[HISS] Sn2IrEu (Cmcm, orthorhombic), (001)-oriented surface, 7.5 Å thick film: computed band gap E_g = 0.00 eV
[HSE] SnSe (P21/m), sheet, 2 layers (remark: doubtful: the cells may differ in a second way, such as a distortion that only some of them made, so their differences needn't come from the stated change): computed band gap E_g = 1.35 eV; vs lab value: SnSe (alpha phase, Pnma): band gap 1.4 eV (few layers, film, 6 layers, 4.2 K, scanning tunneling spectroscopy)
[TASK] SnGeN2 (Ima2): computed band gap E_g = 1.44 eV
[GGA-PBEsol] MgPt4Pd4 (I4/mmm), (110) surface, 11.8 Å film: computed band gap E_g = 0.00 eV
[HSE12] AuYSi (P-62m, hexagonal): computed band gap E_g = 0.00 eV
[HISS] LaBaNO (R3m, rhombohedral), (11-20)-oriented surface, 5.7 Å thick film: computed band gap E_g = 1.75 eV
[r²SCAN] LaYBC2 (I4mm), (100) surface, 7.5 Å film (remark: doubtful: the gap is so narrow that the bands may be crossed or inverted): computed band gap E_g = 0.02 eV
[r²SCAN-L] Ta2NbRu (Fm-3m), (110) surface, 11.3 Å film: computed band gap E_g = 0.00 eV
[HSE] Ru2MoNb3, (010) slab, roughly 13 Å in thickness, a {110} face of the cubic parent, outermost ruthenium substituted with rhodium: computed band gap E_g = 0.00 eV
[HSE] AgKC2 (P42/mmc, tetragonal): computed band gap E_g = 3.65 eV
[HSE12] SrPS4 (P-1, triclinic), (001)-oriented surface, 14.9 Å thick film: computed band gap E_g = 4.01 eV
[HSE] CdPb3S2Se2 (R-3m, rhombohedral), (11-20)-oriented surface, 6.2 Å thick film: computed band gap E_g = 0.98 eV
[PBEsol+D3(BJ)] GaMg3 (Pm-3m, cubic): computed band gap E_g = 0.00 eV
[HISS] PdLa2O2 (I4/mmm, tetragonal): computed band gap E_g = 0.25 eV
[HSE] Cu3Ag2F8 (C2/m, monoclinic), (110)-oriented surface, 10.2 Å thick film: computed band gap E_g = 3.75 eV
[GGA-PBEsol] WTa6C7 (C2/m, monoclinic), (100)-oriented surface, 9.8 Å thick film: computed band gap E_g = 0.00 eV